* YScPb (I4/mmm): DFT (LDA) cell volume per atom 25.2 A^3/atom
* LiAlHf2O6 (Pmm2): DFT-PBEsol E_f -2.96 eV atom⁻¹
* Pb2CGe (P-4m2): DFT-PBE cell volume per atom 26.1 A^3/atom
* lanthanum diantimonide (LaSb2) (Cmce), -1.2% biaxial strain in the (001) plane: PET-OMat-S (machine-learned potential) cell volume per atom 30.5 A^3/atom
* Ga2AlN3 (P3m1), +0.5% biaxial strain in the (0001) plane: PET-OMat-S+D3(BJ) (machine-learned potential) cell volume per atom 11.2 A^3/atom
* MgSiAs2 (R-3m): DFT-PBE E_f -0.10 eV atom⁻¹
* LuOBiS2 (P4/nmm): r2SCAN+D3(BJ) elastic modulus C44 11.57 GPa, polycrystalline Poisson's ratio ν (Hill average) 0.315
* β-H2CdO2, -2.4% biaxial strain in the (0001) plane: PET-OMAD-S+D3(BJ) (machine-learned potential) (remark: without LO-TO splitting) highest phonon wavenumber at q = 0 (without LO–TO splitting) 3635 cm^-1 [experiment: unstrained H2CdO2 (P-3m1): highest zone-centre phonon 3607 cm⁻¹ (powder, infrared absorption)]
* Ba3ZrHf2O9 (P4/mmm), +1.5% uniaxial strain along [001]: revPBE (remark: doubtful) reciprocal of the direction-averaged inverse hole effective mass 1.196 mₑ
* LaCo2GeSi (I4mm), -0.75% biaxial strain in the (110) plane: MACE-MPA-0 (machine-learned potential) cell volume per atom 16.5 A^3/atom
* MgHgZnTe3 (P3m1), -3% biaxial strain in the (0001) plane: DFT-PBE lowest ω_opt(Γ) (< 0 if imaginary) 22.61 cm^-1
* Fe3NiB2 (Fmm2): DFT-PBE net magnetization 1.05 μ_B/atom
* ordered Sn0.75Ge0.25O2 (Immm), +2.25% shear strain between [010] and [100]: DFT-PBE computed direct band gap 0.740 eV
* tungsten disulfide (WS2), free-standing 2D crystal: rSCAN electron affinity 4.08 eV
* Ga2InN3 (P-3m1), +2% uniaxial strain along [11-20]: SCAN computed VBM–CBM gap 0.54 eV
* V2CSi (R-3m): DFT-PBE DOS near EF (about ±0.2 eV) 0.960 states/eV per atom, mean carrier speed at the Fermi energy 2.866 10⁵ m/s
* BaSrIrO4 (I4mm), -3% biaxial strain in the (001) plane: SevenNet-0 (machine-learned potential) cell volume per atom 14.6 A^3/atom
* InAl3AsBi3 (Cm): SCAN (remark: doubtful: it includes the strain energy of another functional's geometry) E_f -0.09 eV atom⁻¹
* BeBrCl (Pbam): PBE+D3(BJ) lowest ω_opt(Γ) (< 0 if imaginary) 32.04 cm^-1, mean high-frequency relative permittivity 2.854, directionally averaged long-wavelength refractive index 1.690
* MgZn2Te3 (P3m1): DFT-PBEsol E_f -0.52 eV atom⁻¹
* Au3In2Ag (C2/m): DFT-PBEsol DOS near EF (about ±0.2 eV) 0.265 states/eV per atom
* CuPt-ordered In0.5Ga0.5As (R3m), +4.5% biaxial strain in the (0001) plane: DFT-PBEsol (remark: doubtful: the gap is so narrow that the bands may be crossed or inverted) computed VBM–CBM gap 0.08 eV [experiment: In0.5Ga0.5As (alloy, F-43m): band gap 0.72 eV (polycrystal, 300 K, direct, n = 5e16 to 2.5e18 cm-3, photoconductivity)]
* tin(IV) fluoride (SnF4) (I4/mmm), +0.8% biaxial strain in the (001) plane: DFT (LDA) energy relative to the unstrained structure 1.377 meV per atom, mean biaxial stress (tension positive) 2.532 GPa
* ordered In0.5Ga1.5O3 (R3): PBE+D3(BJ) computed direct band gap 1.941 eV [experiment: In0.5Ga1.5O3 (alloy, monoclinic beta-Ga2O3 type (dominant), C2/m): band gap 4.55 eV (film)]
* Hf2N2Se (P-3m1): DFT (r2SCAN) elastic modulus C13 95.36 GPa, elastic modulus C33 287.4 GPa, elastic modulus C44 100.3 GPa, polycrystalline Poisson's ratio ν (Hill average) 0.278, polycrystalline longitudinal elastic wave velocity vl 5.305 km s⁻¹, transverse wave speed cT in a polycrystalline solid 2.944 km s⁻¹
* fluorite calcium fluoride: DFT-PBE conduction-band effective mass 0.55 mₑ
* Fe4PtNi5 (P2/m): DFT-PBE DOS near EF (about ±0.2 eV) 0.743 states/eV per atom, spin polarization near the Fermi level -46.08 %, max. atomic spin moment ms 2.716 μB
* SnSi2Ge3 (P3m1), -1% uniaxial strain along [1-100]: revPBE DOS near EF (about ±0.2 eV) 0.012 states/eV per atom
* In2GaSb3 (P3m1): PET-OMat-S+D3(BJ) (machine-learned potential) compression modulus 44 GPa
* Fe2PBr (R-3m), at 9 GPa: WC mean carrier speed at the Fermi energy 1.865 10⁵ m/s, max. atomic spin moment ms 0.946 μB
* VWTe4, free-standing 2D crystal, on the lattice of TaWTe4: DFT (LDA) net magnetization 0.05 μ_B/atom
* Pb2BiTaO6 (Amm2), +3.38% shear strain between [001] and [100]: SevenNet-0+D3(BJ) (machine-learned potential) energy relative to the unstrained structure 0.190 meV per atom, shearing stress 0.154 GPa